{"formula": "rhombohedral CsYS2", "sg": "R-3m", "xc": "HSE06", "calculated min. direct gap [eV]": 3.69}
{"formula": "anti-K2NiF4-type Ca4P2O", "xc": "r2SCAN+rVV10", "formation energy from the elements [eV atom⁻¹]": -1.93}
{"formula": "tetragonal ZrTi4Zn2", "sg": "I4/mmm", "xc": "r²SCAN", "formation energy from the elements [eV atom⁻¹]": -0.14}
{"formula": "CsCl-type GdZn", "lab value": "saturation moment per atom 3.75 μB (printed per Gd atom)", "xc": "r²SCAN", "magnetization M [μB per atom]": 3.87}
{"formula": "monoclinic Lu2NbO5(OH)", "sg": "Pc", "xc": "r²SCAN", "cell volume per atom [A^3/atom]": 11.4}
{"formula": "NaSiAsO5", "sg": "C2/c", "xc": "r²SCAN", "ρ [g cm⁻³]": 4.18, "energy relative to the most stable decomposition products [meV atom⁻¹]": 53, "cohesion energy [eV atom⁻¹]": 4.95}
{"formula": "monoclinic Ca2FeReO6", "sg": "P2_1/c", "lab value": "ordered moment 4.2 μB (monoclinic double perovskite, low-temperature phase 2, for Fe, 2 K, neutron powder diffraction), saturation moment per atom 0.22 μB (double perovskite, 4.2 K, at 5 T)", "xc": "r²SCAN", "site magnetic moment (max.) [Bohr magnetons]": 3.73, "net magnetization [T]": 0.31, "spin polarization ratio at the Fermi energy (absolute value) [%]": 100, "energy gain of the FM state over the most stable alternative spin configuration [meV per magnetic atom]": 28}
{"formula": "triclinic Na2CuNiO4", "sg": "P-1", "xc": "r2SCAN+U", "cell volume per atom [A^3/atom]": 9.9}
{"formula": "ZnIn2S4", "sg": "P63mc", "xc": "PBE", "magnetization M [μB per atom]": 0.00}
{"formula": "rhombohedral potassium fluoroboratoberyllate (KBe2(BO3)F2)", "sg": "R-3c", "xc": "r²SCAN", "magnetization M [μB per atom]": 0.00}
{"formula": "orthorhombic PbMn2OF4", "sg": "Imm2", "xc": "r2SCAN+U", "calculated min. direct gap [eV]": 3.18}
{"formula": "10H-zinc monosulfide", "lab value": "ZnS (phase not stated): band gap 3.7 eV (bulk)", "xc": "HSE06", "calculated energy band gap [eV]": 3.39}